Computed values

As measured, InVO4 (Cmcm) has a bulk modulus of 69 GPa (powder, synchrotron X-ray diffraction in a diamond-anvil cell).
Task: estimate the r2SCAN meta-GGA result for InVO4 (C2/m).
Answer: modulus of hydrostatic compression 108 GPa

Task: estimate the r2SCAN+rVV10 result for Rb2ScPuS4 (P2/m).
Answer: hole mass along the a-axis 12 mₑ and effective mass of holes in the b direction 32 mₑ

Q: What does r2SCAN+rVV10 give for Y4SiI5 (C2/m)?
A: The unscreened plasma energy of the conduction electrons is 1.91 eV, the smallest principal Drude plasma energy ħω_p is 0.76 eV, the lowest volume plasmon energy Ep is 1.41 eV, the optical transparency window width ΔE above the plasmon is 0.00 eV, the solar absorptivity of the opaque material is 69 % and the visible light transmittance of a 10 nm film is 55 %.

Q: What does r2SCAN+rVV10 give for CsCaSmCl6 (P-31c) (remark: 4f levels left out)?
A: The energy above hull (E_hull) is 58 meV/atom and the mass per unit volume is 2.78 g/cc.

Q: What does r2SCAN meta-GGA give for TaW3Mo4 (Immm)?
A: The Ta-site Vzz is 7.00 ×10²¹ V/m², the EFG asymmetry parameter η at the Ta site is 0.23, the magnitude of the Ta quadrupole coupling constant is 536 MHz and the highest ν_NQR(Ta) is 114 MHz.

Task: estimate the r2SCAN+rVV10 result for HfTeS (C2/m).
Answer: volume-normalised absorption cross-section of a small spherical particle in water over 400–700 nm 13 μm²/μm³ and volume-normalised absorption cross-section of a small spherical particle in water over 700–1350 nm 3.5 μm²/μm³

Q: What does r2SCAN meta-GGA give for RbGaH2AsO4F3 (C2/c)?
A: The Rb-site Vzz is 5.15 ×10²¹ V/m², the EFG asymmetry parameter η at the Rb site is 0.73, the magnitude of the Rb quadrupole coupling constant is 16.6 MHz, the highest ν_NQR(Rb) is 9.01 MHz, the Ga-site Vzz is 6.25 ×10²¹ V/m² and the EFG asymmetry parameter η at the Ga site is 0.28.

Task: estimate the r2SCAN meta-GGA result for Rb2GaB5O10·4H2O (C222_1).
Answer: mass per unit volume 2.53 g/cc